Simulation summary

We ran HSE06+D3 on CoBr2 [P-3m1] (remark: D3 may have made this false) and found that its clamped-ion dielectric permittivity ε(∞) is 4.14.

We ran DFT (PBEsol) on perovskite KMgF₃ [Pm-3m, #221] (with r2SCAN cell and atomic positions) (remark: on the structure from r²SCAN) and found that its clamped-ion dielectric permittivity ε(∞) is 2.12. In experiments on it, the electronic permittivity is 1.85 (single crystal, infrared reflectivity at room temperature).